Calculated properties

Calculations on a sheet of MnPS3 in C2/m (1 layer) with optB88-vdW (remark: not the ground state) yield a work function φ of 5.4 eV. Experimentally, MnPS3 (layered MPS3 structure, C2/m) has a work function of 5.45 eV (few layers, 13 layers, (001) face, ARPES secondary electron cutoff).

With DFT-PBEsol, we obtain for the (11-20) facet of TiWTaC3 in #156 (thickness t = 9.2 Å) a work function φ of 4.2 eV.

With DFT-r2SCAN, we obtain for the (11-20) facet of PtCoO2 in #166 (thickness t = 8.4 Å) a work function φ of 4.7 eV.

Calculations on the (11-20) surface of NiFe in P-6m2 (4.9 Å film) with DFT-PBE yield a work function φ of 3.9 eV.

Calculations on the (100) facet of GaPb2Sn2 in #13 (thickness t = 12.2 Å) with DFT (LDA) yield a work function φ of 3.9 eV.

Calculations on the (001) facet of Cr2TiS4 in #12 (thickness t = 15.8 Å) with AM05 yield a work function φ of 4.7 eV.

Calculations on the (110) facet of vacancy-ordered double perovskite Cs2WCl6 (thickness t = 7.2 Å) with DFT-r2SCAN yield a work function φ of 4.2 eV.

With DFT-PBE, we obtain for the (001) facet of W2GeSi3 in #74 (thickness t = 8.0 Å) a work function φ of 4.4 eV.

With DFT-PBE, we obtain for the (100) facet of TiTaS2 in #44 (thickness t = 6.6 Å) a work function φ of 3.8 eV.

With DFT-PBEsol, we obtain for the (101) facet of tetragonal WSi2 (thickness t = 9.0 Å) a work function φ of 5.1 eV. When WSi2 (I4/mmm) is measured, the work function is 4.7 eV (approximate mid-value of reported values).

Calculations on a two-dimensional structure of BO2N in #25 (2 layers thick) with DFT (LDA) (remark: doubtful) yield a work function φ of 7.8 eV.

Calculations on the (110) facet of β-brass (CuZn) (thickness t = 6.2 Å) with DFT-PBEsol yield a work function φ of 4.7 eV.

Calculations on the (0001) facet of ReFe3 in #194 (thickness t = 6.0 Å) with DFT-r2SCAN (remark: doubtful) yield a work function φ of 5.1 eV.

With DFT-PBE, we obtain for the (001) surface of rock-salt LaSb in Fm-3m (16.4 Å film) a work function φ of 3.8 eV.

With rev-vdW-DF2, we obtain for the (100) facet of Co2GeSi in #4 (thickness t = 9.1 Å) a work function φ of 4.7 eV.

With DFT (LDA), we obtain for the (100) facet of CoNiSi2 in #4 (thickness t = 13.2 Å) a work function φ of 5.2 eV.